Calculated properties

the cobalt nickel boride CoNi2B3 [C2/m] was studied in DFT-PBE, where its calculated E_g equals 0.00 eV.
The (0001) surface of h-MgO [P63/mmc] (12.7 Å film) was studied in DFT-HSE06, where its calculated lowest direct bandgap equals 4.832 eV. In experiments on bulk MgO (Fm-3m), the band gap is 7.8 eV.
Within HSE06@PBE, a (1 1 0) slab of hieratite (K2SiF6) (8.8 Å thin film) is found to have a conduction band minimum below the vacuum level of 1.37 eV.
Within optB86b-vdW, a (1 0 0) slab of niobium tungsten oxide NbWO4 [I-4m2] (8.0 Å thin film) is found to have a near-Fermi-level density of states (DOS, window half-width ≈ 0.2 eV) of 0.256 states/eV per atom.
Within DFT-PBE, the tin germanide SnGe [P6_3/mmc] is found to have an a of 4.106 Å, a c-axis length of 6.859 Å, a volumetric mass density of 6.347 g/cm^3, a mean nearest-neighbour (NN) spacing of 2.925 Å and a min. internuclear distance of 2.925 Å.
The (110) surface of β1-NiZn [P4/mmm] (9.4 Å film) was studied in DFT (LDA), where its workfunction equals 4.48 eV.
Within DFT (LDA), a neutral Se interstitial in Ga8Se7S [P3m1] (48-atom cell, from the pure elements) (remark: doubtful: it includes the strain energy of another functional's geometry) is found to have a formation energy E_f of 1.56 eV.
Within DFT-PBEsol, S substituting for N in HfNbCN [P3m1] (1 in 9) is found to have a substitution energy of 2.38 eV.